First-principles data

crystal  symmetry  system  method  remark  maximum zone-center phonon frequency (no LO-TO splitting) [cm^-1]  measured
ordered WGe0.5Si0.5O4  C2/m  -  SevenNet-0 (machine-learned potential)  without LO-TO splitting  784  -
ordered Cd0.2Zn0.8S0.6Se0.4  R3m  -  GGA-PBEsol  without LO-TO splitting  336  -
geikielite (MgTiO3)  R-3  -  rev-vdW-DF2  without LO-TO splitting  686  highest zone-centre phonon = 714 cm⁻¹ (powder, 293 K, Raman spectroscopy)
AgAuBr2  R-3m  -  PET-OMat-S (machine-learned potential)  without LO-TO splitting  122  -
Mg2AsI  R3m  -  PBE+D3(BJ)  without LO-TO splitting  349  -
ZrO2  P42/nmc  +3.6% biaxial strain parallel to (001)  PET-OMAD-S (machine-learned potential)  without LO-TO splitting  611  unstrained ZrO2 (tetragonal, P42/nmc): highest zone-centre phonon = 648 cm⁻¹ (powder, Raman spectroscopy)
hexagonal close-packed Rh  -  uniaxially strained by +2.4% along [11-20]  PET-OMat-S (machine-learned potential)  without LO-TO splitting  251  -
VS2  -  2D slab, in-plane strain: +2%, biaxial  PBEsol+U  without LO-TO splitting  442  -
InN  F-43m  -  GGA-PBEsol  without LO-TO splitting  451  InN (F-43m): highest zone-centre phonon = 457 cm⁻¹ (film, Raman scattering)
NaAsSTe  Pmm2  -  PET-OMAD-S (machine-learned potential)  without LO-TO splitting  331  -
In2GaSb3  I-4m2  -  GGA-PBEsol  without LO-TO splitting  201  -
GaAlNP  P3m1  -  GGA-PBE  without LO-TO splitting  644  -
Hg3Zn3Ga2  Amm2  -  MACE-MPA-0 (machine-learned potential)  without LO-TO splitting  138  -
LiAg7  Fm-3m  -  LDA  without LO-TO splitting  296  -
TiOsAs  P31m  -  MACE-MPA-0 (machine-learned potential)  without LO-TO splitting  306  -
Pb2CaCl6  I4/mmm  -  GGA-PBE  without LO-TO splitting  243  -
Al3PAs2  Imm2  uniaxially strained by -1% along [010]  GGA-PBEsol  without LO-TO splitting  421  -
ordered In0.8Al0.2P0.8As0.2  Imm2  -  GFN1-xTB (tight binding)  without LO-TO splitting  367  -
NiO  -  2D slab, in-plane strain: -1%, biaxial  PET-OMat-S (machine-learned potential)  without LO-TO splitting  553  -
TiGe  Fm-3m  -  MACE-MPA-0 (machine-learned potential)  without LO-TO splitting  255  -
CuGaO2  P4mm  -  PBE+D3(BJ)  without LO-TO splitting  518  CuGaO2 (rhombohedral delafossite, R-3m): highest zone-centre phonon = 729 cm⁻¹ (Raman spectroscopy)
GaAs  -  -1% biaxial strain parallel to (001)  MACE-MPA-0 (machine-learned potential)  without LO-TO splitting  251  unstrained GaAs (F-43m): highest zone-centre phonon = 269 cm⁻¹ (far-infrared ellipsometry)
SnSiO4  Cmmm  -  GGA-PBE  without LO-TO splitting  802  -
Ga3Li  Pm-3m  -2.4% biaxial strain in the (111) plane, other dimensions held  PET-OMAD-S (machine-learned potential)  without LO-TO splitting  333  -